Simulation summary

Crystal & Space group & Case & Functional & Calculated energy band gap [eV] & experiment \\
\hline
monoclinic Ir8Ni3 & C2/m, #12 & under 2.5 GPa & DFT-LDA & 0.00 & - \\
trigonal ordered Mg2Zn0.5Hg0.5As2 & P3m1, #156 & -1.5% strain applied along the [0001] axis & HSE & 0.63 & - \\
carbon dioxide-III & Cmce, #64 & +1.5% isotropic strain within the (010) plane & HSE06+D3 & 8.33 & - \\
triclinic C4Br4S3 & P-1, #2 & +1.5% equibiaxial strain in (010), other strain components zero & DFT-LDA & 1.30 & - \\
monoclinic Fr3YLu2S6 & C2/m, #12 & under 4 GPa & GGA-PBEsol & 1.60 & - \\
tetragonal Sr2ZrO2S2 & I4/mmm, #139 & - & CAM-B3LYP & 6.42 & - \\
rhombohedral Mg2LaTaO6 & R-3, #148 & +1% strain applied along the [11-20] axis & N12 & 4.18 & - \\
rhombohedral GaAl4N2P3 & R3m, #160 & - & HSE & 0.47 & - \\
monoclinic Mn2GeBr6 & C2/m, #12 & - & HSE & 3.62 & - \\
monoclinic ordered Zr0.5Ti0.5N & C2, #5 & -4.5% isotropic strain within the (010) plane & HSEsol & 0.00 & - \\
ZnCu2GeSe4 & I-4 & - & HSE & 1.24 & band gap = 1.38 eV (powder, diffuse reflectance) \\
orthorhombic ordered In0.25Al0.75P & Amm2, #38 & at the lattice parameters of GaAl3P4 & GW (G0W0@HSE06) & 2.22 & - \\
monoclinic Al8N2AsP3Sb2 & C2, #5 & - & r2SCANh & 1.61 & - \\
Mn2Ir & C2/m & at 3 GPa & r²SCAN & 0.00 & - \\
rhombohedral La2NiCdO6 & R-3, #148 & at the lattice parameters of La2NiZnO6 & HSE & 2.46 & - \\
orthorhombic ordered Sn0.25Ge0.75Te & Pmmm, #47 & under 0.5 GPa & r²SCAN & 0.00 & - \\
monoclinic In2AlTeSe2 & Cm, #8 & - & rev-vdW-DF2 & 0.52 & - \\
trigonal BaCdAu2As2 & P-3m1, #164 & - & HSE12s & 0.00 & - \\
monoclinic Ni3In2Te2 & C2/m, #12 & +1.5% isotropic strain within the (100) plane & r2SCAN+rVV10 & 0.00 & - \\
rhombohedral Ta2W3Ti2 & R-3m, #166 & - & r2SCAN+SOC & 0.00 & - \\
monoclinic ZnVO3 & C2/c, #15 & spin polarisation off & GGA-PBEsol & 0.00 & - \\
trigonal LaScAl2O6 & P-3m1, #164 & +1.5% strain applied along the [11-20] axis & GW (G0W0@r2SCAN) & 5.37 & - \\
triclinic C30H12O4 & P-1, #2 & under 2 GPa & DFT-LDA & 1.20 & C30H12O4 (P-1): optical gap = 2.2 eV (film, UV-vis absorption onset) \\
monoclinic TiVRh & P2/c, #13 & - & HSE & 0.00 & - \\